First-principles data

| Crystal | Symmetry | Case | Theory | Remark | Calculated minimum vertical band gap [eV] | measured |
|---|---|---|---|---|---|---|
| AlInPSb | Pmm2 | +1.2% uniaxial deformation along [001] | HSE06@PBE | - | 0.818 | - |
| N₂SZr₂ | Immm | - | HSE06@PBE | - | 2.992 | - |
| CaO₄S | Pmn2₁ | - | PW91 | - | 6.416 | - |
| AlSe | - | freestanding sheet | GLLB-SC | - | 4.047 | - |
| wurtzite InN | P63mc | - | B3LYP | - | 1.009 | band gap 0.7 eV (photoluminescence) |
| HfO2 | P42/nmc | +1% uniaxial strain along [001] | GW (G0W0 from PBE) | - | 6.191 | unstrained HfO2 (phase not stated): smallest direct gap 5.9 eV |
| InN₅Sc₄ | Immm | +2.4% uniaxial deformation along [001] | PBE0 | - | 2.513 | - |
| HfSSe | P-3m1 | - | B3PW91 | - | 2.046 | - |
| beta-N₄Sn₃ | - | - | r²SCAN | - | 0.281 | N4Sn3 (Fd-3m): band gap 1.6 eV (powder, soft X-ray absorption and emission spectroscopy) |
| Cs₂Se₂Te | Cmc2₁ | - | GGA-PBE | - | 0.848 | - |
| Cl₃CsSr | Cm | +1.5% uniaxial deformation along [100] | optB88-vdW | doubtful | 5.162 | - |
| Nb2O5 | I4/mmm | - | GGA-PBE | - | 1.050 | Nb2O5 (orthorhombic, Pbam): band gap 3.5 eV |